DFT results

crystal & space group & case & method & remark & result & measured \\
\hline
monoclinic K$_{6}$Hg$_{3}$O & C2/m, No. 12 & under 1 GPa & GGA-PBEsol & without LO-TO splitting & highest Γ-point phonon frequency 294 cm⁻¹ & - \\
trigonal ordered AlP$_{0.5}$Sb$_{0.5}$ & P3m1, No. 156 & (0001) in-plane biaxial strain of +3%, no out-of-plane cell relaxation & GGA-PBEsol & - & E(ε) − E(0) 20.41 meV/atom; ⟨σ$_{∥}$⟩ (tension positive) 4.185 GPa & - \\
monoclinic Mg$_{2}$HgZnTeS$_{3}$ & Cm, No. 8 & - & GGA-PBEsol & - & volume 24.4 Å^3/atom & - \\
trigonal Zn$_{2}$Hg$_{2}$SSe$_{3}$ & P3m1, No. 156 & - & Stillinger-Weber (force field) & - & C44 21.22 GPa; Hill-averaged Poisson ratio 0.326; longitudinal sound velocity v$_{l}$ (polycrystalline) 3.814 km s⁻¹; speed of sound (shear waves, polycrystal) 1.936 km s⁻¹; Debye temperature (elastic) 222.0 K & - \\
cubic Mg$_{6}$GeO$_{8}$ & Fm-3m, No. 225 & - & GGA-PBEsol & - & C44 121.2 GPa; Hill-averaged Poisson ratio 0.205; longitudinal sound velocity v$_{l}$ (polycrystalline) 8.598 km s⁻¹; speed of sound (shear waves, polycrystal) 5.235 km s⁻¹; Debye temperature (elastic) 802.4 K & - \\
cubic TiNiZnIn & F-43m, No. 216 & - & BEEF-vdW & - & ΔE$_{f}$ -0.17 eV atom⁻¹ & - \\
tetragonal RhCo$_{5}$ & P4/mmm, No. 123 & - & GGA-PBEsol & - & C13 203.8 GPa; C33 300.5 GPa; C44 166.8 GPa; maximum local spin moment 1.713 Bohr magnetons; Hill-averaged Poisson ratio 0.297; longitudinal sound velocity v$_{l}$ (polycrystalline) 6.255 km s⁻¹ & - \\
hexagonal Fe$_{3}$PbSn$_{2}$ & P6/mmm, No. 191 & - & HSE12s & not the ground state & calculated band gap E$_{g}$ 0.00 eV & - \\
cubic CrAg$_{3}$Se$_{4}$ & P-43m, No. 215 & - & BLYP & doubtful: it includes the strain energy of another functional's geometry & ΔE$_{f}$ -0.24 eV atom⁻¹ & - \\
orthorhombic Cu$_{2}$GeS$_{3}$ & Imm2, No. 44 & - & optB86b-vdW & - & average DOS within approximately ±0.4 eV of the Fermi level 0.135 states/eV per atom & - \\
CdY3C & Pm-3m & - & HSE06 hybrid DFT & - & average DOS within approximately ±0.2 eV of the Fermi level 1.097 states/eV per atom & - \\
orthorhombic ordered Sn$_{0.1}$Ge$_{0.3}$Si$_{0.6}$ & Imm2, No. 44 & +3% (100) biaxial strain & PET-MAD-S 1.6 (machine-learned potential) & - & E(ε) − E(0) 19.32 meV/atom; ⟨σ$_{∥}$⟩ (tension positive) 4.465 GPa & - \\
rhombohedral Cd$_{3}$ZnSTe$_{3}$ & R3m, No. 160 & - & sX-LDA & - & calculated smallest valence-to-conduction band gap at the same k-point 0.801 eV & - \\
trigonal Sc$_{2}$HfRu$_{2}$ & P-3m1, No. 164 & - & r2SCAN meta-GGA & - & ΔE$_{f}$ -0.44 eV atom⁻¹ & - \\
tetragonal ordered Rb$_{2}$S$_{0.5}$Se$_{0.5}$ & P4/mmm, No. 123 & -1% (001) biaxial strain & vdW-DF-cx & - & E(ε) − E(0) 0.974 meV/atom; ⟨σ$_{∥}$⟩ (tension positive) -0.375 GPa & - \\
triclinic ordered SnS$_{1.5}$Se$_{0.5}$ & P-1, No. 2 & - & optB88-vdW & doubtful: it includes the strain energy of another functional's geometry & ΔE$_{f}$ -0.48 eV atom⁻¹ & - \\
tetragonal SiC & P4$_{2}$/mnm, No. 136 & -0.8% (001) biaxial strain & MACE-MPA-0 (machine-learned potential) & - & volume 10.9 Å^3/atom & unstrained SiC (R3m): volume = 10.33 Å³/atom (diffraction) \\
monoclinic Pb$_{2}$Cd$_{2}$S$_{3}$Te & Cm, No. 8 & +1.6% strain along the [010] axis, no transverse cell relaxation & GGA-PBEsol & - & E(ε) − E(0) 1.805 meV/atom; uniaxial stress (+ tensile, − compressive) 1.435 GPa & - \\
A15 Nb$_{3}$Te & - & - & r2SCAN-L & - & volume 18.4 Å^3/atom & - \\
rhombohedral Mg$_{2}$Zn$_{3}$S$_{4}$Se & R3m, No. 160 & - & GGA-PBEsol & - & hole conductivity effective mass (directional harmonic mean) 0.401 m₀ & - \\
rhombohedral ScZnAlO$_{4}$ & R3m, No. 160 & [0001] axis strained uniaxially by -3.6% & HSE06 hybrid DFT & - & calculated smallest valence-to-conduction band gap at the same k-point 5.232 eV & - \\
cubic SrCaPtAu & F-43m, No. 216 & - & HISS+SOC & - & calculated band gap E$_{g}$ 0.00 eV & - \\
trigonal ZrWSe$_{3}$Te & P3m1, No. 156 & - & r2SCAN+rVV10 & - & volume 24.1 Å^3/atom & - \\
orthorhombic Pd$_{4}$Pt$_{2}$Ge$_{3}$ & Amm2, No. 38 & - & r2SCAN meta-GGA & - & ρ 12.51 g/cm^3; average nearest-neighbor distance ⟨d$_{NN}$⟩ 2.514 angstrom; cell parameter a 3.631 angstrom; b 11.45 angstrom; c lattice constant 6.598 angstrom; mean bond length at the Pt site for 10-fold coordination 2.756 angstrom & - \\
orthorhombic V$_{6}$Pd$_{2}$CuAu & Amm2, No. 38 & [001] axis strained uniaxially by -1% & r2SCAN meta-GGA & without LO-TO splitting & highest Γ-point phonon frequency 320 cm⁻¹ & - \\
monoclinic LiCuGa$_{2}$Se$_{2}$S$_{2}$ & C2, No. 5 & - & HSE06 hybrid DFT & - & volume 21.0 Å^3/atom & - \\
tetragonal ordered W$_{1.5}$Mo$_{1.5}$Rh & P-4m2, No. 115 & - & r2SCAN meta-GGA & - & volume 15.2 Å^3/atom & - \\
Hf2MoNi & P4/mmm & on the lattice of Hf2MoPd & MACE-MPA-0 (machine-learned potential) & - & lowest ω$_{opt}$(Γ) (< 0 if imaginary) 69.55 cm⁻¹ & - \\
YZrBi & I4/mmm & - & r2SCAN meta-GGA & without LO-TO splitting & highest Γ-point phonon frequency 206 cm⁻¹ & - \\
Ba2LaFeO6 & Fm-3m & on the lattice of Ba2ScFeO6 & AM05 & - & magnetic moment per atom 0.30 μB/atom & - \\
orthorhombic Sr$_{2}$MgCdAl$_{8}$ & Immm, No. 71 & - & GGA-PBEsol & - & mean bond length at the Cd site for 12-fold coordination 3.047 angstrom & - \\
tetragonal CuAgCdSnS$_{4}$ & I-4, No. 82 & - & PBEsol+D3(BJ)+U & - & calculated smallest valence-to-conduction band gap at the same k-point 0.387 eV & - \\